First-principles data

crystal; symmetry; case; method; computed energy gap [eV]; measured
chalcopyrite BeSnP₂; -; -; r2SCAN+rVV10; 1.2; -
Li2 Si1 Sr1 Te4; I4̄2m; +2.4% biaxial strain parallel to (001); r2SCAN; 1.0; -
Co1 Li2 O2 S2 Sr2; I4/mmm; -; r2SCAN+SOC; 0.0; -
ordered In₀.₇₅Al₀.₂₅Sb₀.₂₅P₀.₇₅; Pmm2; -; WC; 0.4; -
ordered Mn₂FeSi₀.₅Ge₂.₅; Immm; -; r2SCAN; 0.0; -
ordered ZnS₀.₄Se₀.₄Te₀.₂; R3m; +3% biaxial strain in (101̄0), no Poisson relaxation; SG4; 0.0; -
LaNiO2; P4/mmm; -0.8% biaxial strain in the (001) plane; HSE06; 0.0; -
Cd2 Mg1 Se3; Cmc2₁; +1% biaxial strain parallel to (001); HSE06; 2.2; -
Co1 Hf1 Zn1; Cmcm; +0.75% [100] uniaxial strain; HSE06; 0.0; -
Pb3SSe2; C2/m; -; HISS; 0.8; -
Ni2 P2 Zr1; I4/mmm; +1% biaxial strain parallel to (100); LDA; 0.0; -
AuBC4N4; P-43m; on the lattice of CuBC4N4; HSE06; 5.2; -
As2 Cu1 Sr2 Zn1; P6̄m2; -; HSE06; 0.0; -
LaYO4; P1; -; mBJ; 4.3; -
chalcopyrite magnesium silicon arsenide; I4̄2d; +1.8% shear, axes [001] and [100]; DD-RSH-CAM; 1.8; unstrained MgSiAs2 (I-42d): optical gap = 1.83 eV (at an unstated temperature)
In1 Se2 Y1; R3m; -; HSE06; 1.1; -
YN (yttrium nitride); P6₃/mmc; +1.5% shear, axes [11̄00] and [112̄0]; DD-r2SCANH; 1.9; unstrained YN (Fm-3m): band gap = 1.5 eV
SnCd5S2Te4; Cm; -; HISS+SOC; 0.0; -
Ba2 Nb2 O8 Sr1; R3̄m; in the unit cell of Ba₂SrV₂O₈; DD-RSH-CAM; 7.6; -
Mo2AuC; R3m; -; HSE06; 0.0; -
ZrTiPt2Si2; P-4m2; -4.5% biaxial strain in the (001) plane; sX-LDA; 1.0; -
MgCd5Se4Te2; P3m1; -; HSE06; 1.1; -
Co1 Pt3; C2/m; +2.4% biaxial strain parallel to (001); PBEsol+SOC; 0.0; -
O6 Se1 Te1; R3̄; -1.2% [0001] uniaxial strain; PBEsol; 1.1; -